Computed values

With PBE+U, we obtain for SrYV2O6 (space group Pmn21) an average volume per atom of 11.8 Å3/atom.
Calculations on Ba2FeTaO6 (space group P4/mmm) (at 9 GPa) with GGA-PBEsol yield an average volume per atom of 12.3 Å3/atom.
Calculations on the cadmium zinc sulfide CdZn2S3 (space group P3m1) (-2.4% biaxial strain parallel to (0001)) with PET-MAD-S 1.6 (machine-learned potential) yield an average volume per atom of 20.7 Å3/atom.
With WC, we obtain for the zirconium oxide ZrO2 (space group P4_2/nmc) an average volume per atom of 11.2 Å3/atom. Experimentally, ZrO2 (P42/nmc) has a volume of 11.13 Å³/atom (diffraction).